## Ti3SiC2 [P63/mmc]
anisotropic Eliashberg theory in PBEsol results
Tc obtained by solving the anisotropic Eliashberg equations: 0.0 K

## Cu5 Li2 S5(10-2) surface [C2]
r²SCAN results
γ_surf: 0.5 J/m2

## Cu6 Ga6 Zr1 [Immm]
G0W0@r²SCAN results
G0W0 electron lifetime at 2 eV: 12.2 fs
inelastic mean free path of electrons at 2 eV from one-shot GW: 5.6 nm
inelastic mean free path of electrons at 5 eV from one-shot GW: 1.5 nm
G0W0 quasiparticle lifetime of holes 2 eV below the Fermi level: 12.5 fs
G0W0 hole inelastic mean free path at 2 eV: 4.9 nm

## NaPrP2S6 [P21/c]
HSE06 results
remark: 4f levels left out
theoretical minimum direct energy gap: 3.88 eV

## Al5 N3 O3 [Pmm2]
r²SCAN results
G: 71 GPa
Young modulus: 180 GPa

## Hg1 Se7 [P3121]
r²SCAN+rVV10 results
net spin moment: 0.0 μB per atom

## Na2PtO2 [Immm], temperature: 300
Boltzmann equation in the hybrid HSE06 results
average lattice thermal conductivity at room temperature from the Boltzmann transport equation (HSE06): 21.22 W/(m K)
HSE06 lattice thermal conductivity along the least conductive direction at room temperature: 7.12 W/(m K)
lattice thermal conductivity anisotropy κ_max/κ_min at room temperature (HSE06): 6.8
HSE06 average phonon linewidth-to-frequency ratio at room temperature: 1.5 %
coherence fraction κC/κL at room temperature (HSE06, BTE): 0.79 %

## As2 O8 Sr1 Zn2 [P21/c]
r²SCAN results
net spin moment: 0.0 μB per atom

## Fe3Ni [R-3m], (02-21) surface
r²SCAN results
work function Φ: 4.8 eV

## Ca1 Na1 O6 Ta2 [Pmn21]
r²SCAN results
G: 94 GPa
Young modulus: 238 GPa

## Cu2 In3 Sn1 [Fmm2]
r²SCAN results
ΔEf: 0.0 eV/atom

## Ta2WRu [Fm-3m]
r²SCAN results
photon-energy span of the hyperbolic band: 0.00 eV
chroma in the L*a*b* color space: 6
L* value: 84
CIELAB red–green component: 0.00
b* color value (+ yellow, − blue): 6
smallest principal plasma frequency ħω_p: 3.85 eV

## Pt1 S1 Se1 [R3m]
vdW-DF-cx results
net spin moment: 0.0 μB per atom

## Be2 Ge1 La2 O7 [P-421m], temperature: 300
r²SCAN results
lattice thermal conductivity κL in the c direction at room temperature from the phonon BTE with the r2SCAN functional: 7.31 W/(m K)

## B2 Hf2 N1 [R-3m]
r²SCAN results
volume: 11 Å^3/atom

## ZnSi2Se [R3m]
r²SCAN results
volume: 21 Å^3/atom

## Ag1 Cs1 [Pm-3m]
r²SCAN results
crystal density: 4.58 g/cm³
E_coh: 1.67 eV/atom
Fermi-level density of states: 0.025 per eV per atom

## LiNO3 [R-3c]
HSE06 results
theoretical energy band gap: 5.1 eV

## Al1 Cd2 Cs2 In1 Te6 [C2/c]
HSE06 results
net spin moment: 0.0 μB per atom

## Ca3 Mo3 O20 Sc2 Ta2 [C2/c]
r²SCAN with the gap of HSE06, with independent particles results
largest principal static electronic refractive index n(0): 2.11
effective single-oscillator energy: 8.8 eV

## scandium phosphide [F-43m]
r²SCANh results
ΔEf: -1.2 eV/atom
experimental value: ScP (Fm-3m): formation enthalpy = -343 kJ/mol (298 K, Knudsen effusion at 1767-2209 K)

## AgInS2 [R-3m]
r²SCAN results
volume: 20 Å^3/atom
experimental value: volume = 19.76 Å³/atom (diffraction)

## S4 Si1 V2 [Fd-3m]
r²SCAN+rVV10 results
maximum atomic magnetic moment μ_max: 2.20 Bohr magnetons
μ0M: 0.00 T
min(E_non-FM) − EFM: -195 meV per magnetic atom

## Hg5 Mg1 S6 [C2], wavelength: 193
HSE06 results
HSE06 refractive index at 193 nm: 2.16
birefringence at 193 nm from the HSE06 band structure: 0.162

## Mn1 Se2 Zn1 [I-42d]
HSE06 results
net spin moment: 0.0 μB per atom

## Cr1 Nd1 S3 [Pnma]
r²SCAN, over all directions results
electron band mass: 0.52 m_0

## Ca2AlO4 [I4/mmm]
r²SCAN, at 300 K with vibrations results
mean atomic volume at room temperature (r²SCAN, lattice vibrations included): 11.66 Å^3/atom

## Mg8 N16 Sn7 Ti1 [P1]
r²SCAN results
crystal density: 4.90 g/cm³
formation energy ΔEcp relative to the most competing phases: 44 meV atom⁻¹
E_coh: 4.27 eV/atom

## B10 Nb2 Y2 Zr1 [P6mm]
r²SCAN results
G: 219 GPa
Young modulus: 498 GPa

## N2 Sc1 Ti1 [R-3m], double counting: following, bands: r2scan, kelvin: 600, wavelength: 633
r²SCAN+DMFT at 600 K with no U on the anions, paramagnetic, from the conductivity under 0.5 eV results
DMFT plasma frequency from the optical conductivity below 0.5 eV: 5.54 eV

## TiTaB2 [Pmc21]
PBEsol results
B0: 261 GPa

## Ca3Y2C10 [Immm], (150) surface
r²SCAN results
γ_surf: 0.6 J/m2